First-principles data

- rock-salt PbSe [Fm-3m]: r²SCAN atomic volume 29.5 Å3/atom; vs lab value: volume = 28.67 Å³/atom (298 K, diffraction)
- pre-perovskite PbTiO3 [I4/m, tetragonal], uniaxial strain ε = +1% along [110]: MACE-MPA-0 (machine-learned potential) total energy per atom referenced to zero strain 0.338 meV atom⁻¹, uniaxial stress σ (positive in tension) 0.691 GPa